Computed values

crystal & symmetry & system & functional & remark & result & experiment \\
\hline
WS$_2$:Nb ([Nb] = 10^19 cm⁻³, growth temperature 900 °C, anion share 0.6) & - & - & VASP (PBEsol with hybrid band edges) & - & log10 of the free hole concentration p in cm⁻³ 17.77; acceptor level measured from the valence-band edge 0.186 eV; dopant supersaturation -0.655 eV & - \\
GaSb:Cd ([Cd] = 10^19 cm⁻³, growth temperature 525 °C, anion share 0.45) & - & - & HSE (33% exact exchange) defect energies in mass action & - & log10 of the free hole concentration p in cm⁻³ 19.00; dopant supersaturation -0.248 eV & - \\
Ti$_2$ON$_2$ & C2/c & - & r²SCAN & - & E$_{form}$ -2.1 eV/atom & - \\
SrPd2As2 & I4/mmm & (102) surface & r²SCAN & - & E$_{vac}$ − E$_F$ 4.1 eV & - \\
VNbF$_6$ & P-1 & - & r²SCAN & - & crystallographic density D$_x$ 3.70 g cm⁻³; decomposition energy ΔE$_d$ (compound minus competing phases) 4 meV per atom; cohesive energy E$_c$ 5.24 eV/atom & - \\
ThN$_2$H$_2$ & P2$_1$/m & - & r²SCAN+rVV10, harmonic & - & softest optical mode frequency at the Γ point (r2SCAN, negative for an unstable mode) 44 cm⁻¹; ω$_{max}$(Γ) (r2SCAN, no LO-TO splitting) 3386 cm⁻¹; minimum r2SCAN phonon frequency at cell-doubling zone-boundary points (negative if imaginary) 41 cm⁻¹; softest unstable phonon frequency calculated with the r2SCAN functional (negative, or 0 if there is none) 0 cm⁻¹; r²SCAN maximum phonon frequency ω$_{max}$ 3386 cm⁻¹; mode-averaged phonon frequency ω$_{avg}$ from the r2SCAN meta-GGA 789 cm⁻¹ & - \\
(103)-oriented bismuth oxyselenide surface & I4/mmm & - & r²SCAN+rVV10 & - & E$_{surf}$ 0.7 J/m2 & - \\
RhLi$_3$F$_6$ & R3 & start: r²SCAN & G0W0@r²SCAN & - & minimum direct gap from r²SCAN-based G₀W₀ 6.51 eV; ΔE$_g$ (direct minus fundamental, G0W0 from r²SCAN) 0.00 eV & - \\
Er3Pt2 & C2/m & (20-3) surface & r²SCAN & - & E$_{surf}$ 1.1 J/m2 & - \\
PaSiTe & Pmma & - & r²SCAN & - & largest atom-resolved magnetic moment 0.70 μ_B; saturation magnetization 0.09 T; magnitude of the spin polarization at the Fermi level 31 % & - \\
SrZrO3 & Pnma & - & r²SCAN & - & E$_{form}$ -3.6 eV/atom & formation enthalpy -1767.3 kJ/mol (298 K) \\
Cs2O & P-3m1 & - & HSE06+D3 & - & cell volume per atom 31 Å³ per atom & Cs2O (R-3m): volume 33.10 Å³/atom (diffraction) \\
cadmium dichloride & P4$_2$/nmc & - & r²SCAN+D4 & - & crystallographic density D$_x$ 4.09 g cm⁻³ & CdCl2 (R-3m): density 4.08 g/cm³ \\
750 °C-annealed GeO$_2$ with a SnO$_2$ content of 5% and gallium doping of 10^17.8 cm⁻³ (growth conditions: 800 °C, anion share 1, 10^−1 bar hydrogen) & - & - & VASP (PBEsol with hybrid band edges) & hydrogen from H2 or its compound with the anion, whichever gives it the lower chemical potential & acceptor level measured from the valence-band edge 0.205 eV & - \\
SrCl2 & P-421m & - & r²SCAN+rVV10 & - & crystallographic density D$_x$ 3.16 g cm⁻³; decomposition energy ΔE$_d$ (compound minus competing phases) 23 meV per atom; cohesive energy E$_c$ 4.43 eV/atom & SrCl2 (Fm-3m): density 3.054 g/cm³ (specific gravity), cohesive energy 4.277 eV per atom \\
GaSb, doped with 10^20.15 cm⁻³ Zn, grown at 700 °C with anion share 1 & - & - & our DFT code (r²SCAN) & - & log10 of the free hole concentration p in cm⁻³ 20.15; log₁₀(compensating charge density/cm⁻³) 16.41; dopant supersaturation -0.510 eV & - \\